{"compound": "LaAu2Li2", "space_group": "I4/mmm", "system": "-0.8% biaxial strain in the (001) plane", "method": "CHGNet 0.3.0 (machine-learned potential)", "volume [Å³/atom]": 21.0}
{"compound": "CaMgSb", "space_group": "I4/mmm", "method": "PBEsol", "volume [Å³/atom]": 26.1}
{"compound": "simple hexagonal Si", "space_group": "P6/mmm", "system": "started as Cmcm", "experiment": "Si (Fd-3m): volume = 20.02 Å³/atom (300 K, diffraction)", "method": "OFR2", "volume [Å³/atom]": 15.0}
{"compound": "Nb3Sb2", "space_group": "R-3m", "system": "at 1 GPa", "method": "PET-OMat-S (machine-learned potential)", "volume [Å³/atom]": 21.4}
{"compound": "GaMg", "space_group": "#12", "system": "+1.6% uniaxial deformation along [001]", "experiment": "unstrained GaMg (I41/a): volume = 19.16 Å³/atom (diffraction)", "method": "r2SCAN", "remark": "doubtful: the cells may differ in a second way, such as a distortion that only some of them made, so their differences needn't come from the stated change", "volume [Å³/atom]": 18.9}
{"compound": "MnLaNP", "space_group": "#129", "system": "opposite spins on successive (001) layers", "method": "r2SCAN", "volume [Å³/atom]": 14.9}
{"compound": "WTiO₅", "space_group": "#38", "system": "-3% biaxial strain parallel to (010)", "method": "SevenNet-l3i5 (machine-learned potential)", "volume [Å³/atom]": 12.8}
{"compound": "GaBP₂", "space_group": "#156", "system": "+0.8% biaxial strain parallel to (11-20)", "method": "PBEsol", "volume [Å³/atom]": 15.8}
{"compound": "IrMnHfGe", "space_group": "#216", "method": "PBEsol", "volume [Å³/atom]": 14.4}
{"compound": "In₂Cu₂Pt₂TiHf", "space_group": "#82", "method": "PBEsol", "volume [Å³/atom]": 16.7}
{"compound": "MoMnP₂", "space_group": "#194", "method": "PBEsol", "volume [Å³/atom]": 13.1}
{"compound": "Y2Mn2Ga2B", "space_group": "C2/m", "method": "PBEsol", "volume [Å³/atom]": 16.2}
{"compound": "C₄H₈I₄Sn", "space_group": "#114", "system": "+0.5% biaxial strain parallel to (110)", "experiment": "unstrained C4H8I4Sn (P-421c): volume = 19.25 Å³/atom (298 K, diffraction)", "method": "rVV10", "volume [Å³/atom]": 18.5}
{"compound": "C16H6S6", "space_group": "C2/c", "system": "at 6 GPa", "experiment": "C16H6S6 (C2/c) at ambient pressure: volume = 12.73 Å³/atom (160 K, diffraction)", "method": "r2SCAN+D3(BJ)-ATM", "volume [Å³/atom]": 10.3}
{"compound": "orthorhombic PbCsBr₃", "system": "-1% biaxial strain parallel to (010)", "experiment": "unstrained PbCsBr3 (Pnma): volume = 39.83 Å³/atom (diffraction)", "method": "r2SCAN", "volume [Å³/atom]": 38.0}
{"compound": "ZrRuCuAl", "space_group": "F-43m", "method": "LDA", "volume [Å³/atom]": 14.7}